First-principles data

[LDA] zirconium(IV) telluride (P-3m1, trigonal), isolated sheet, 1L nanosheet: work function = 5.1 eV
[PBE] ordered Ga0.5Al0.5N (P3m1, trigonal), (11-20) surface, 7.9 Å thick film: electron affinity = 3.5 eV
[PET-OMat-S (machine-learned potential)] CsMn2P2 (I4/mmm), (101) surface, 10.9 Å film: surface energy = 0.7 J/m²
[LAK] PbSiGe2 (P3m1, trigonal), Si_Ge^× defect (next to 1 Pb and 3 Si), supercell of 32 atoms: density of states within about 0.4 eV of the Fermi level = 0.096 states/eV per atom
[r2SCAN] ordered Cd0.5Zn0.5O (Pmn2_1, orthorhombic), Cu_Zn defect, on 1 of 8 sublattice sites: net spin moment of the cell = 1.001 μB, largest spin moment on one atom = 0.657 μB
[PBE+D3(BJ)] CdI2-type magnesium diiodide (P-3m1, trigonal), isolated sheet, 2 layers thick: cleavage energy = 0.2 J/m²
[PBEsol] HfZrTi2N2 (Cmmm, orthorhombic), V_Zr^× defect, supercell of 24 atoms: density of states within about 0.4 eV of the Fermi level = 0.606 states/eV per atom
[AM05] Ge7Si (Pmn21), Al substituting for Si, 1 in 4 (remark: doubtful: it includes the strain energy of another functional's geometry): substitution energy = 0.3 eV
[PBE] FeMoSi2 (P2_1, monoclinic), (100) surface, 13.9 Å thick film (remark: doubtful): work function = 3.6 eV
[r2SCAN] BaSr5GaBiO2 (P4/mmm, tetragonal): volume = 28 Å³ per atom
[PBEsol] Pt5AlP (P4/mmm), neutral Al vacancy, 28-atom cell, from the pure elements: formation energy = 3.7 eV
[SevenNet-l3i5 (machine-learned potential)] CoNiB (Fmmm), (110) surface, 5.3 Å film: surface energy = 2.5 J/m²
[PBEsol] LaRhGe3 (I4mm), (100) surface, 8.8 Å film: surface energy = 1.1 J/m²
[LDA] SnSSe (Cm): computed band gap = 0.7 eV [experiment: SnSSe (alloy, P-3m1): band gap 1.59 eV (nanostructure, diffuse reflectance)]
[PBEsol] aluminium, (001) surface slab, ≈10 Å thick, Al → Ni substitution at the outermost Al sites: mean distance to the nearest neighbour = 2.468 Å, height between the outermost atoms = 6.697 Å, distance from a replaced site to the nearest atom of the rest of the film = 2.375 Å
[SevenNet-0 (machine-learned potential)] GaAlAsSb (P3m1, trigonal), (11-20) surface, 4.2 Å thick film: surface energy = 0.3 J/m²